DFT results

## MgPd2O3 (space group C2/m)
PET-OMat-S (machine-learned potential) results
volume per atom: 11.4 A^3/atom

## K3AlF6 (space group R-3)
DSH results
computed minimum direct band gap: 13.14 eV

## rock-salt plutonium antimonide
mBEEF results
average DOS within approximately ±0.2 eV of the Fermi level: 3.069 states/eV per atom
mean carrier speed at the Fermi energy: 0.853 10⁵ m/s
degree of spin polarisation around E_F: 95.93 %
maximum site-projected spin moment: 5.179 μB
experimental value: ordered moment = 0.63 μB (for Pu)

## Hf₂O (space group P4₂/mnm)
HSE06 results
average DOS within approximately ±0.2 eV of the Fermi level: 0.308 states/eV per atom

## C₁₂H₄I₄O₂S₄ (space group P-1)
r²SCAN+D3(BJ) results
volume per atom: 16.9 A^3/atom
experimental value: volume = 17.76 Å³/atom (300 K, diffraction)

## RuCuZn2 (space group R-3m)
LDA results
computed band gap: 0.00 eV

## Nb2PbO6 (space group C2/c)
evGW0@r²SCAN results
computed band gap: 4.43 eV

## Sn₃Ge₂SiN₈ (space group R3m)
BEEF-vdW results
electron band mass: 0.21 m_e